1. MgTiO3 (magnesium titanium oxide) (C2/m, No. 12), neutral vacant oxygen site (5-fold site), calculated in a cell of 30 atoms: HSE calculated max. energy gap near E_F 2.913 eV, calculated occupied-unoccupied gap 1.425 eV [experiment: undoped MgTiO3 (geikielite, R-3): band gap = 3.7 eV]
2. FeAs2 (Pnnm), (010) surface, 9.0 Å film: WC (remark: doubtful: it includes the strain energy of another functional's geometry) surface energy per unit area 1.57 J/m2
3. L1₀-ordered AuAg: LDA (VWN) density of states within about 0.2 eV of the Fermi energy 0.300 states/eV per atom, average v_F 12.01 10⁵ m/s
4. TiReFeCo intermetallic (P4mm, No. 99), hafnium atom occupying a titanium lattice site, 25% Hf-doped: LDA (remark: doubtful) total spin magnetic moment of the cell 0.978 μ_B
5. IrNiGaBi intermetallic (Pmn21, No. 31), (010) facet, 10.5 Å slab: r²SCAN density of states within about 0.2 eV of the Fermi energy 0.600 states/eV per atom
6. V3Co2NiSi3 (P3m1), Pd substituting for Ni, 1 in 4: r²SCAN (remark: doubtful: it includes the strain energy of another functional's geometry) substitution energy 0.67 eV
7. CdHgZnTe3 (cadmium mercury zinc telluride) (Imm2, No. 44), (100) facet, 6.7 Å slab: HSE06@PBE calculated band-gap energy 1.87 eV
8. chalcostibite CuSbS2, (100) facet, 9.2 Å slab: HSE calculated band-gap energy 1.03 eV [experiment: CuSbS2 (Pnma): optical gap = 1.4 eV (taken as an indirect edge, at an unstated temperature, by diffuse reflectance, on a powder)]
9. Nb2CSn MAX phase (P63/mmc, No. 194), boron atom occupying a carbon lattice site, 1 out of 8: r²SCAN density of states within about 0.4 eV of the Fermi energy 0.466 states/eV per atom
10. beta-BeO, gallium atom occupying a beryllium lattice site, 1 out of 16: GGA-PBEsol substitution energy 6.06 eV
11. AuInTe2 (R3m): PET-OMAD-S (machine-learned potential) G_VRH 11.80 GPa, VRH Young's modulus 32.62 GPa, elastic stiffness c11 75.41 GPa, elastic stiffness c12 50.23 GPa, elastic stiffness c13 27.42 GPa, elastic stiffness c33 64.32 GPa
12. NbMo5 intermetallic (Cmmm, No. 65), (010) facet, 6.7 Å slab: LDA mean nearest-neighbor separation 2.665 angstrom, distance between the top and bottom atomic planes of the slab 4.380 angstrom, smallest interatomic separation 2.638 angstrom
13. alpha-cristobalite SiO2 (P41212, No. 92), (100) facet, 7.6 Å slab: GGA-PBE EA 2.28 eV [experiment: SiO2 (phase not stated): electron affinity = 0.9 eV]
14. Hf4N3 (hafnium nitride) (R3m, No. 160), (11-20) facet, 8.0 Å slab: r²SCAN density of states within about 0.2 eV of the Fermi energy 0.445 states/eV per atom
15. Ba (Im-3m), Cs substituting for Ba, 1 in 32: optB88-vdW (remark: doubtful: it includes the strain energy of another functional's geometry) substitution energy 0.63 eV
16. WMo2Si6 (tungsten molybdenum silicide) (C222, No. 21), (001) facet, 13.2 Å slab: GGA-PBE surface energy per unit area 1.95 J/m2
17. HgP4 (P21/c), (010) surface, 10.4 Å film: HSE06@PBE EA 4.17 eV
18. YAuGe (yttrium gold germanide) (Cmc21, No. 36): r2SCAN+SOC (remark: doubtful) density of states within about 0.4 eV of the Fermi energy 0.160 states/eV per atom
19. Al5P3As2 (Imm2), (100) surface, 5.9 Å film: PBE+D3 VBM depth below vacuum 5.57 eV
20. periclase (MgO), neutral vacant magnesium site, calculated in a cell of 32 atoms: LDA (remark: doubtful: the moment doesn't fit the electron count, so bands are partly filled on this k-mesh) total spin magnetic moment of the cell 1.071 μ_B, maximum local spin moment 0.111 μ_B
21. InGa3Al2N6 (indium gallium aluminum nitride) (P3m1, No. 156), cadmium atom occupying an aluminum lattice site (site 2 of 2), 1 out of 6: r²SCAN (remark: doubtful: it includes the strain energy of another functional's geometry) substitution energy 5.43 eV
22. MnAl intermetallic (P4/mmm, No. 123), (110) facet, 3.9 Å slab: GGA-PBEsol mean nearest-neighbor separation 2.570 angstrom, distance between the top and bottom atomic planes of the slab 2.142 angstrom, smallest interatomic separation 2.568 angstrom
23. CrTe (chromium telluride) (Fm-3m, No. 225), (001) facet, 14.3 Å slab: GGA-PBE mean nearest-neighbor separation 2.818 angstrom, distance between the top and bottom atomic planes of the slab 11.67 angstrom, smallest interatomic separation 2.797 angstrom
24. K2PtCl6-type Rb2WCl6, neutral tungsten self-interstitial, calculated in a cell of 36 atoms: vdW-DF-cx (remark: doubtful: the average over energy may be far from the value at the Fermi level itself, and can even change the other way) density of states within about 0.4 eV of the Fermi energy 0.717 states/eV per atom
25. KMgAs (potassium magnesium arsenide) (Pmmn, No. 59), silver atom occupying a magnesium lattice site, at a (100) biaxial strain of -3% (ordered structure's axes), site fraction 1/8: SevenNet-l3i5+D3(BJ) (machine-learned potential) substitution energy 1.29 eV
26. InGa2As3 (P21), Zn substituting for Ga (site 1 of 2), 1 in 8: PBE+D3 calculated occupied-unoccupied gap 0.000 eV
27. ordered Sc0.8Al0.2N (Immm, No. 71), (010) facet, 6.7 Å slab: HSE03 EA 2.77 eV
28. ordered AlP0.75As0.25 (R3m, No. 160), neutral vacant phosphorus site (site 1 of 3), 32-atom host supercell, chemical potentials taken from the elemental phases: GGA-PBE formation enthalpy 4.03 eV
29. HfWN2 (hafnium tungsten nitride) (P-6m2, No. 187), (11-20) facet, 7.4 Å slab: PET-OMAD-S (machine-learned potential) surface energy per unit area 2.43 J/m2
30. Cs2TiCl4Br2 (Imm2, No. 44), (110) facet, 18.0 Å slab: SevenNet-0+D3(BJ) (machine-learned potential) surface energy per unit area 0.14 J/m2
31. Mg3Zn5O8 (Cm), neutral O vacancy (site 4 of 6), 32-atom cell: HSE calculated max. energy gap near E_F 3.005 eV, calculated occupied-unoccupied gap 3.005 eV
32. NbP (niobium phosphide) (I41md, No. 109): r²SCAN formation energy per atom -1.10 eV/atom